DFT results

[r²SCAN+D3(BJ)] SeTeW (P-1), ordered variant in C2/m: a-axis lattice constant = 3.359 Å, lattice constant b = 6.235 Å, c lattice constant = 7.669 Å, density ρ = 9.096 g/cm^3, mean NN distance = 2.615 Å
[SevenNet-l3i5 (machine-learned potential)] Lu9Al3SO2 (P-3m1): formation energy from the elements = -1.18 eV/atom
[r²SCAN+rVV10] SbSeSi2Te2 (Pm): formation energy from the elements = 0.05 eV/atom
[r2SCAN meta-GGA] Zr2TaC2 (C2/c): volume = 14.8 Å3/atom
[r²SCAN+D3(BJ)] C3F6 (P-1) (remark: without LO-TO splitting): top zone-centre optical mode = 1810 1/cm
[rev-vdW-DF2] NiGa2S4 (C2/m): net magnetic moment μ = 0.00 μ_B/atom
[PET-MAD-S 1.6 (machine-learned potential)] SrAu4In2 (I4/mmm): arithmetic mean of the Voigt and Reuss shear moduli = 14.30 GPa, E_Hill = 40.30 GPa, elastic stiffness c11 = 120.7 GPa, elastic stiffness c12 = 68.28 GPa, elastic stiffness c13 = 44.43 GPa, elastic stiffness c33 = 111.2 GPa
[DFT (PBEsol)] Nb11W (Immm), -1.5% uniaxial strain parallel to [010]: volume = 17.3 Å3/atom
[TASK] OS2Y2 (P4/nmm), using the Bi2OS2 cell parameters: calculated smallest direct gap = 1.101 eV
[DFT (PBEsol)] BMnO3 (R-3c): formation energy from the elements = -2.05 eV/atom
[PET-OMat-S (machine-learned potential)] CrCuTa2 (P4/mmm): frequency of the lowest Γ-point optical mode (negative values denote imaginary frequencies) = 95.15 1/cm
[HSE06 hybrid DFT] O6PPtTl (P312), using the TlPtAsO6 cell parameters: calculated VBM–CBM gap = 1.33 eV
[BEEF-vdW] C8H2Cl4O4 (C2/m): volume = 15.7 Å3/atom
[DFT (PBEsol)] AgAlCuSc (F-43m): frequency of the lowest Γ-point optical mode (negative values denote imaginary frequencies) = 106.8 1/cm
[PET-MAD-S 1.6 (machine-learned potential)] Ti10B5CSi4 (Pm): volume = 13.2 Å3/atom
[r2SCAN meta-GGA] CrF6MgRb (P312) (remark: without LO-TO splitting): top zone-centre optical mode = 564 1/cm
[EAM (force field)] Al2Cu3Ni2Ti3 (Pm): arithmetic mean of the Voigt and Reuss shear moduli = 33.70 GPa, E_Hill = 89.60 GPa, Hill-averaged Poisson ratio = 0.330, polycrystalline longitudinal sound velocity = 4.762 km/s, transverse wave speed cT in a polycrystalline solid = 2.401 km/s, Debye temperature from elastic constants = 329.7 K
[DFT (PBEsol)] Ca3GeO5 (P-43m): total (electronic + ionic) dielectric constant = 12.0
[PET-OMAD-S (machine-learned potential)] BaIn4Bi2 (C2/m) (remark: doubtful: it relaxed to a cell whose proportions differ from the given one's by over 8%; without LO-TO splitting): top zone-centre optical mode = 129 1/cm
[r2SCAN meta-GGA] Ir10TaTi (Pmmm), ε_biax = -2% in the (001) plane: volume = 14.2 Å3/atom
[r2SCAN meta-GGA] Bi2Pb2S7 (Imma): volume = 26.7 Å3/atom
[DSH] Ag3C6HgKN6 (P312): calculated VBM–CBM gap = 5.81 eV
[SCAN] Sc5GaN6 (C2/m), +3% biaxial strain in the (001) plane, other dimensions held: reciprocal of the direction-averaged inverse hole effective mass = 0.416 m_0
[r²SCAN+rVV10] AlCrO6Y2 (P4/mmm) (remark: not the ground state): formation energy from the elements = -3.30 eV/atom
[HSE06 hybrid DFT] PbZrSi2O7 (C2): formation energy from the elements = -2.81 eV/atom
[PET-MAD-S 1.6 (machine-learned potential)] RbNCO (R3m): volume = 23.0 Å3/atom
[LAK] pyrochlore Lu2O7V2: largest atomic spin magnetic moment = 1.009 μB; vs measured: ordered moment 0.97 μB (powder, for V, 5 K, SQUID saturation moment per V)
[rVV10] VSn3S7Se (P3m1), -3% biaxial strain in the (0001) plane: calculated VBM–CBM gap = 0.00 eV
[PBEsol+SOC] CoMn3 (P4/nmm) (remark: doubtful: the run may have ended in a false, metastable or unconverged electronic or spin state): DOS within ~0.2 eV of EF = 1.462 states/eV per atom, largest atomic spin magnetic moment = 0.003 μB
[r2SCAN meta-GGA] Cs3F6Rh (Fm-3m) (remark: doubtful): average electron effective mass = 1.68 m_0
[r2SCAN meta-GGA] N6Sb4Se (Pnnm): average electron effective mass = 0.29 m_0
[DFT (PBEsol)] Al2Co4CrRu (R-3m): frequency of the lowest Γ-point optical mode (negative values denote imaginary frequencies) = 139.1 1/cm